Simulation summary

COS (R3m) by r2SCAN+D3(BJ) => shear modulus (VRH average) 3.98 GPa, E$_{Hill}$ 10.01 GPa, single-crystal elastic constant C11 10.98 GPa, single-crystal elastic constant C12 4.66 GPa, single-crystal elastic constant C13 0.79 GPa
tetradymite-type Sb$_2$SeTe$_2$ (R-3m), +3.6% shear, axes [1-100] and [0001] by rev-vdW-DF2 => energy relative to the unstrained structure 2.698 meV/atom, shear stress component 0.705 GPa
PbHg$_3$STe$_3$ (R3m) by DFT (r2SCAN) => volume per atom 35.6 Å³ per atom
intermetallic Ni$_2$CoSn (F-43m) by SevenNet-0 (machine-learned potential) => enthalpy of formation -0.07 eV atom⁻¹
intermetallic Ag$_3$Zn$_8$ (C2/m) by DFT (r2SCAN) => bulk modulus B$_0$ 100 GPa
intermetallic Ti$_5$Cu$_3$Co$_2$ (P3m1) by PET-OMat-S (machine-learned potential) => shear modulus (VRH average) 19.11 GPa, E$_{Hill}$ 54.13 GPa, single-crystal elastic constant C11 112.6 GPa, single-crystal elastic constant C12 91.66 GPa, single-crystal elastic constant C13 101.2 GPa, single-crystal elastic constant C33 202.3 GPa
intermetallic UFeSn (P-62m) by DFT (LDA) (remark: doubtful) => D(E) averaged from about 0.2 eV below to about 0.2 eV above E$_F$ 1.597 states/eV per atom, spin polarization near the Fermi level 75.92 %, largest on-site spin moment 1.431 μB
CH$_8$N$_4$O$_4$S (P-1), under an applied pressure of 1.5 GPa by HSE06+D3(BJ) => calculated E$_g$ (direct) 7.059 eV, hole effective mass (harmonic mean over directions) 4.769 m0
Heusler Co$_2$FeSi, +5.4% shear, axes [001] and [110] by optPBE-vdW => magnetization M 1.32 Bohr magnetons per atom; vs measured: unstrained Co2FeSi (Fm-3m): saturation moment per atom = 1.48 μB (1.8 K, SQUID magnetometry)
MgCd$_3$S$_2$TeSe (Pm), keeping the MgZn$_3$S$_2$TeSe lattice by HSEsol => calculated E$_g$ (direct) 1.759 eV
intermetallic Ta$_7$Ni (Im-3m) by hybrid DFT (HSE06) => volume per atom 17.1 Å³ per atom
TaCoSi (F-43m) by WC => polycrystalline transverse sound velocity 3.499 km s⁻¹, Debye temperature from elastic constants 476.2 K
intermetallic TaCo$_2$ (Fd-3m), -1.5% isotropic strain within the (001) plane by DFT (r2SCAN) (remark: doubtful) => volume per atom 12.7 Å³ per atom; vs measured: unstrained TaCo2 (Fd-3m): volume = 12.59 Å³/atom (diffraction)
Ga$_2$Al$_3$As$_5$ (gallium aluminum arsenide) (Cm) by PET-OMAD-S (machine-learned potential) => enthalpy of formation -0.38 eV atom⁻¹
LiMg3Hf4Co6 (Pm) by HISS => calculated bandgap energy 0.00 eV
Ga$_2$AlNP$_2$ (P3m1) by BEEF-vdW => enthalpy of formation -0.32 eV atom⁻¹